First-principles data

Within r2SCAN+U+rVV10, triclinic RbIn2TiBr6 (P-1, no. 2) is found to have a volume of 35 Å^3/atom.
La2MnCo3As4 (P-4m2) was studied in r²SCAN, where its volume equals 18 Å^3/atom.
monoclinic Fe2Pd5 (C2/c, no. 15) was studied in r²SCAN, where its volume equals 14 Å^3/atom.
ZrSn (Pnma) was studied in r²SCAN, where its volume equals 23 Å^3/atom.
Ca3Cu2Zn7 (R-3m) was studied in r²SCAN, where its volume equals 18 Å^3/atom.
cubic Ba2ZrRuO6 (Fm-3m, no. 225) was studied in r²SCAN, where its volume equals 14 Å^3/atom.
C2H8Li2N8O8 (C2/c) was studied in r2SCAN+rVV10, where its volume equals 9 Å^3/atom. In the lab, C2H8Li2N8O8 (C2/c) shows a volume of 9.12 Å³/atom (153 K, diffraction).
ZrNb2Al4 (I4/mmm) was studied in r²SCAN, where its volume equals 18 Å^3/atom.
tetragonal NbAu2Zn3 (P4/mmm, no. 123) was studied in r²SCAN, where its volume equals 16 Å^3/atom.
tetragonal Nb2CrRu (P4/mmm, no. 123) was studied in r²SCAN, where its volume equals 15 Å^3/atom.
Within r²SCAN, tetragonal Hf4NiGe (I422, no. 97) is found to have a volume of 19 Å^3/atom.
Within r2SCAN+rVV10, triclinic C16H12BrFO2S (P-1, no. 2) is found to have a volume of 11 Å^3/atom.
Rb2UZr2Se6 (C2/m) was studied in r2SCAN+rVV10, where its volume equals 30 Å^3/atom.
monoclinic Rb8O3F2 (C2/m, no. 12) was studied in r2SCAN+rVV10, where its volume equals 28 Å^3/atom.
BaSrRh2In4 (Amm2) was studied in r²SCAN, where its volume equals 25 Å^3/atom.
Within r2SCAN+rVV10, CaSnSe2 (P4/mmm) is found to have a volume of 26 Å^3/atom.
orthorhombic HgCl2 (Pnma, no. 62) was studied in r2SCAN+rVV10, where its volume equals 26 Å^3/atom. Experimentally, it has a volume of 27.37 Å³/atom (diffraction).
orthorhombic La3RhZn (Fmmm, no. 69) was studied in r²SCAN, where its volume equals 27 Å^3/atom.
Within r²SCAN, MnAu2 (Cmcm) is found to have a volume of 17 Å^3/atom.
Y3In2Al4 (C2/m) was studied in r²SCAN, where its volume equals 22 Å^3/atom.
Within r²SCAN, monoclinic CsNH2SO3 (P21/c, no. 14) is found to have a volume of 15 Å^3/atom. In experiments on it, the volume is 14.83 Å³/atom (298 K, diffraction).
trigonal La3In2Sn (P-3m1, no. 164) was studied in r²SCAN, where its volume equals 31 Å^3/atom.
orthorhombic IrPtGe2 (Pmc21, no. 26) was studied in r²SCAN, where its volume equals 16 Å^3/atom.
Within r²SCAN, orthorhombic Fe3Ni4Zn (Pmmm, no. 47) is found to have a volume of 11 Å^3/atom.